## CeFeSi (P4/nmm, No. 129)
PBE results
volume: 18.2 A^3/atom

## Pb3BaHF7 (Amm2, No. 38)
SevenNet-0 (machine-learned potential) results
volume: 18.4 A^3/atom

## Ge3As4 (P-43m)
r2SCAN results
volume: 23.3 A^3/atom

## Ta2NbC3 (I4/mmm, No. 139)
PET-OMat-S (machine-learned potential) results
volume: 11.3 A^3/atom

## cubic potassium bismuthide
LDA results
volume: 36.3 A^3/atom
expt.: K3Bi (P63/mmc): volume = 45.17 Å³/atom (diffraction)

## Si2Ge (Pm, No. 6)
PET-MAD-S 1.6 (machine-learned potential) results
volume: 20.3 A^3/atom

## In2SeS (Cm, No. 8)
r2SCAN+D4 results
volume: 28.2 A^3/atom

## tantalum pentoxide (Ta2O5) (Pmmn, No. 59)
PBEsol results
volume: 13.8 A^3/atom
expt.: Ta2O5 (Pmmm): volume = 12.73 Å³/atom (diffraction)

## Fe3Co2Al (P4/mmm)
EAM (force field) results
volume: 12.1 A^3/atom

## Nb3V3Ga2 (R32, No. 155)
PBE results
volume: 15.6 A^3/atom

## B2 YIn (Pm-3m, No. 221)
SevenNet-l3i5 (machine-learned potential) results
volume: 26.8 A^3/atom
expt.: volume = 27.65 Å³/atom (diffraction)

## AgAl (R-3m)
PET-OMAD-S (machine-learned potential) results
volume: 16.1 A^3/atom

## In2Ga2As3P (Pm, No. 6)
PET-OMat-S (machine-learned potential) results
volume: 25.8 A^3/atom

## Mn2PtNi9 (P4/mmm)
MACE-MPA-0 (machine-learned potential) results
volume: 11.7 A^3/atom

## SnSi2 (P-1, No. 2)
PET-OMat-S (machine-learned potential) results
volume: 24.9 A^3/atom

## MnPtNi6 (P4/mmm, No. 123)
MACE-MPA-0 (machine-learned potential) results
volume: 11.8 A^3/atom